First-principles data

DFT-PBE gives a sheet of FIPb (in-plane ε_xx = ε_yy = +1.5%) an energy relative to the unstrained cell of 1.955 meV/atom and a mean in-plane stress, positive in tension of 0.801 N/m.

PBE+D3(BJ) gives NbS8Sn2W (space group Cm) (+1% axial strain in the [100] direction) a longest distance from W to its first shell of neighbours of 2.441 Å and a mean transverse strain of -0.186 %.

PET-OMat-S (machine-learned potential) gives Sc3Al2N5 (space group R-3m) (-3% biaxial strain in the (0001) plane) a volume of 10 Å³ per atom.

DFT (LDA) gives PtS (space group P42/mmc) (remark: without LO-TO splitting) a highest zone-center phonon frequency of 486 cm⁻¹.

DFT-PBE predicts that a sheet of In6Se5S (remark: doubtful) has a hole mass (harmonic mean over directions) of 5.241 m_e.

SevenNet-0+D3(BJ) (machine-learned potential) predicts that stannite Cu2GeHgS4 (space group I-42m) has a volume of 20 Å³ per atom. In experiments on it, the volume is 19.84 Å³/atom (diffraction).

DFT-PBE gives sodium silicide (NaSi) (space group C2/c) ((001) plane strained biaxially by +1.6%) a hole mass (harmonic mean over directions) of 0.727 m_e.

SevenNet-0+D3(BJ) (machine-learned potential) gives ordered Hf0.5Zr0.5Se2 (space group I-4m2) a shear modulus (Hill average) of 23.51 GPa, a Young's modulus (Hill average) of 59.00 GPa, an elastic constant C11 of 141.3 GPa, an elastic constant C12 of 28.33 GPa, an elastic constant C13 of 15.27 GPa and an elastic constant C33 of 36.60 GPa.

PET-OMat-S (machine-learned potential) gives Cu2InSb (space group P4/mmm) a volume of 19 Å³ per atom.

DFT-PBE predicts that Ag3H4LiNi2 (space group Amm2) has a volume of 10 Å³ per atom.

r2SCAN+rVV10+SOC predicts that BC3Ti6 (space group Amm2) has a volume of 11 Å³ per atom.

DFT-PBE gives B2CoFe (space group Pmn21) ((001) plane strained biaxially by +1%) a net magnetic moment of 0.3 μB per atom.

DFT-PBE gives Mo2O12STe (space group I4mm) a mean electron effective mass of 1.47 electron masses.

PET-OMAD-S (machine-learned potential) gives HfZr2N3 (space group Cmcm) (-3% biaxial strain in the (001) plane) a volume of 11 Å³ per atom.

PET-OMat-S (machine-learned potential) predicts that MgSc7 (space group P-6m2) ((0001) plane strained biaxially by +2.4%) has an energy relative to the unstrained cell of 8.373 meV/atom and a mean in-plane stress, positive in tension of 2.209 GPa.

DFT-PBEsol predicts that Cu3Au-type MnPt3 (remark: doubtful) has a mean Fermi velocity of 3.845 10⁵ m/s.

DFT-r2SCAN predicts that B2 RuTi (space group Pm-3m) ((110) plane strained biaxially by +0.8%) has a volume of 15 Å³ per atom. Experimentally, unstrained RuTi (Pm-3m) has a volume of 14.47 Å³/atom (diffraction).

vdW-DF-cx predicts that KNaAl2Te4 (space group I422) has a mean electron effective mass of 0.30 electron masses.

Stillinger-Weber (force field) gives ordered Cd0.8Zn0.2Se0.2S0.8 (space group Cm) (-1.2% axial strain in the [010] direction) an energy relative to the unstrained cell of 1.110 meV/atom and a uniaxial stress, positive in tension of -1.235 GPa.

DFT-PBE gives ordered In0.5Ga0.25Al0.25N (space group Pm) ((010) plane strained biaxially by +2%) an energy relative to the unstrained cell of 9.909 meV/atom and a mean in-plane stress, positive in tension of 5.849 GPa.

GFN1-xTB (tight binding) predicts that zinc-blende aluminium phosphide (space group F-43m) (-1.5% axial strain in the [110] direction) has a lowest optical phonon at the zone centre (negative if imaginary) of 369.8 cm⁻¹.

DFT-PBE predicts that VCo4Ni3Si4 (space group Pm) has a density of states within about 0.4 eV of the Fermi level of 0.854 states/eV per atom.

DFT-PBE gives platinum (Pt) a volume of 16 Å³ per atom. As measured, it has a volume of 15.08 Å³/atom (diffraction).

SevenNet-l3i5 (machine-learned potential) predicts that Cd4SSeTe2 (space group P3m1) (P3m1 order with 20% unlike pairs) has a volume of 32 Å³ per atom.

SevenNet-0 (machine-learned potential) predicts that CsRbGe2Cl6 (space group Pm) has a volume of 36 Å³ per atom.

PBE+D4 predicts that Mg5S6Zn (space group Cmmm) (remark: doubtful) has a mean electron effective mass of 0.37 electron masses.

HSE06@PBE gives C2SiZr (space group P3m1) (ordered, space group P3m1, 38% unlike pairs) a calculated band gap of 1.1 eV.

HSE06@PBE predicts that Ge6SeSnTe6 (space group Cm) has a calculated smallest direct gap of 0.625 eV.

DFT-PBE gives PbS4Sn3 (space group R-3m) (under 6 GPa pressure) a volume of 23 Å³ per atom.

AM05 predicts that InLiSeTe (space group I212121) ((001) plane strained biaxially by -0.75%) has a mean electron effective mass of 0.21 electron masses.

Stillinger-Weber (force field) predicts that ordered Cd0.75Zn0.25Se0.75Te0.25 (space group P3m1) (remark: without LO-TO splitting) has a highest zone-center phonon frequency of 298 cm⁻¹.

DFT-r2SCAN predicts that BiPt6Sb (space group I4mm) has a calculated band gap of 0.0 eV.